* monoclinic Rh3LiNa2O6(010) (#12), 4.7 Å slab: r2SCAN E_vac − E_F 3.7 eV
* NiW, (110) film, about 9 Å thick, with Mn for the outermost W: r2SCAN E_vac − E_F 4.3 eV
* WGe2 (I4/mmm), (110) surface, 4.7 Å film: PBE E_vac − E_F 4.5 eV
* TiO (P-62m), (10-11) surface, 9.5 Å film: r2SCAN E_vac − E_F 3.5 eV [experiment: TiO (phase not stated): work function = 4.7 eV (photoemission spectroscopy)]
* tetragonal AlTh2(101) (#140), 4.5 Å slab: PBEsol E_vac − E_F 3.4 eV
* rhombohedral graphite (C) (#166), atomically thin sheet, 2 layers thick: r2SCAN+rVV10 (remark: doubtful) E_vac − E_F 4.3 eV [experiment: C (graphene monolayer, P63/mmc): work function = 4.4 eV (monolayer, UPS)]
* body-centered tetragonal In(001), 14.0 Å slab: PBEsol+D3(BJ)+SOC E_vac − E_F 4.1 eV [experiment: In (I4/mmm): work function = 4.09 eV (polycrystal, photoelectric effect)]
* monoclinic GaFe2N(100) (#4), 4.1 Å slab: PBEsol E_vac − E_F 4.4 eV